Benchmark for TbGa (Cmcm)

Volume
- calculated, r²SCAN: 24.02 Å³/atom
- calculated, GGA-PBE: 24.39 Å³/atom
- expt.: 24.13 Å³/atom (diffraction)